Computed values

Crystal & Space group & Case & Method & Remark & Result & expt. \\
\hline
Fe₇Rh & Im3̄m, No. 229 & Ru incorporated on the Rh sublattice, 1/4 substitution & r²SCAN & - & density of states within about 0.4 eV of the Fermi level 0.686 states/eV per atom; spin polarisation near the Fermi level -53.02 %; net spin moment of the cell 80.23 μB; largest spin moment on one atom 2.955 μB & - \\
antifluorite Li₂O & - & Ir incorporated on the Li sublattice, 1/32 substitution & HSE & doubtful: the run may have ended in a false, metastable or unconverged electronic or spin state & calculated widest gap near the Fermi level 1.333 eV; calculated gap between filled and empty levels 0.760 eV & undoped Li2O (Fm-3m): band gap = 8.0 eV \\
HgCoC₄N₄Se₄ & P1, No. 1 & S incorporated on the N sublattice, 1/8 substitution & r²SCAN+rVV10 & - & net spin moment of the cell 5 μB; largest spin moment on one atom 2.476 μB & - \\
LaScAgGa & F4̄3m, No. 216 & - & HSE & - & calculated band gap 0.00 eV & - \\